Calculated properties

When SnTe2 in Pa-3 (-1.5% biaxial strain in the (111) plane) is calculated with PET-OMat-S (machine-learned potential), the mean atomic volume is 36.7 A^3/atom. When SrCo2B2 (strontium cobalt boride) in Fddd is calculated with DFT (r2SCAN), the density ρ is 5.887 g/cm3, the mean nearest-neighbour distance is 2.168 Å, the a is 5.727 Å, the b is 8.872 Å, the unit-cell edge length c is 10.09 Å and the average nearest-neighbor distance at the 4-coordinate Co site is 2.000 Å. When MgPb2Sn2Te5 (magnesium lead tin telluride) in R3m is calculated with TM, the mean atomic volume is 31.1 A^3/atom. We ran hybrid DFT (HSE06) on beta-CuCNS in P63mc and found that its theoretical bandgap is 3.49 eV. In the lab, it shows a band gap of 3.6 eV. When Ti3C2Si in P63/mmc (at 6 GPa) is calculated with hybrid DFT (HSE06), the theoretical bandgap is 0.00 eV. Experiment gives Ti3C2Si (P63/mmc) at ambient pressure a band gap of 0 eV (a metal, no gap). When VOF in P41212 is calculated with DFT (PBEsol), the electronic density of states near the Fermi level (within about 0.4 eV) is 0.642 states/eV per atom, the spin polarization around the Fermi energy is 99.98 %, the G_VRH is 57.15 GPa, the VRH Young's modulus is 153.8 GPa, the C11 is 186.1 GPa and the C12 is 143.1 GPa. We ran DFT (r2SCAN) on Sc3Te4 (scandium telluride) in I-43d (remark: without LO-TO splitting) and found that its maximum zone-center phonon frequency (no LO-TO splitting) is 205 cm⁻¹. When Ti5Se4 (titanium selenide) in I4/m is calculated with hybrid DFT (HSE06), the mean atomic volume is 17.8 A^3/atom.